Crystal; Space group; expt.; Functional; V/N [Å3/atom]
Sc3Ga4; Immm; -; r²SCAN; 19
Rh2Ir3; I4/mmm; -; r²SCAN; 14
VPd2; Immm; volume 14.18 Å³/atom (diffraction); r²SCAN; 14
Cu2TeCl; I-42d; -; r2SCAN+rVV10; 22
TiTe5; Cmcm; -; r2SCAN+rVV10; 32
Sc5O2; C2/m; -; r²SCAN; 17
Ti2B; I4/mcm; -; r²SCAN; 13
zinc-blende ZnSe; F-43m; volume 22.76 Å³/atom (diffraction); r²SCAN; 23
SrNi2As2; I4/mmm; -; r2SCAN+rVV10; 18
MoZnAl2; I-4m2; -; r²SCAN; 14
Zn4SeS3; P-43m; -; r²SCAN; 20
LiNpSb2; P4/nmm; -; r²SCAN; 25
Zr4Zn2In5; P2/m; -; r²SCAN; 21
ditellurium pentoxide (Te2O5); P2_1; volume 13.85 Å³/atom (diffraction); r²SCAN; 14
bismuth monotelluride (BiTe); P-3m1; volume 33.94 Å³/atom (diffraction); LDA; 33
KAuGa; P2_13; -; r²SCAN; 28